Simulation summary

- sodium cobalt titanium oxide (Na2CoTiO4) (#74): r²SCAN largest local moment 2.54 μB, μ0M 0.00 T, energetic preference for ferromagnetism over the lowest-lying alternative ordering -12 meV per magnetic atom
- FeMnSr2As2F2 (#137): r²SCAN E_f -2.10 eV/atom
- BaAg2SiTe4 (#121): HSE06 calculated lowest direct bandgap 0.79 eV, theoretical density 5.71 g/cc, decomposition energy (negative if stable) -19 meV/atom
- Sr2SiSe4 (#14): HSEsol calculated lowest direct bandgap 3.23 eV, theoretical density 4.53 g/cc, decomposition energy (negative if stable) -26 meV/atom
- C40 NbSi2 (P6422): r²SCAN V/N 14.6 Å³ per atom; vs experiment: volume 14.60 Å³/atom (diffraction)
- TaBS (#63): r2SCAN+rVV10 E_f -0.64 eV/atom
- strontium silicofluoride (SrSiF6) (#166): G0W0@r2SCAN calculated smallest vertical QP gap minus fundamental QP gap (G₀W₀ without e–h interaction) 0.00 eV
- Ca2BrClF2 (#99): r2SCAN+rVV10 V/N 18.2 Å³ per atom
- cesium chromium oxide (CsCrO2) (#166): r2SCAN+U E_f -1.81 eV/atom
- L12 MnZn3 (Pm-3m): r²SCAN shear modulus G 60 GPa, Young's modulus (Y) 148 GPa
- strontium nickel iron oxide (Sr5Ni2Fe2O11) (#139): r2SCAN+U E_f -2.24 eV/atom
- cesium manganese chloride (Cs2MnCl6) (#225): r2SCAN+rVV10 E_f -1.86 eV/atom
- zirconium tungsten nickel silicide (Zr2WNiSi2) (#189): r²SCAN E_f -0.69 eV/atom
- thallium yttrium fluoride (TlY2F7) (#12): PBE V/N 14.4 Å³ per atom
- sodium lead scandium fluoride (NaPbScF6) (#15): r²SCAN V/N 14.2 Å³ per atom
- Al3MgSiN5 (#1): r²SCAN V/N 10.5 Å³ per atom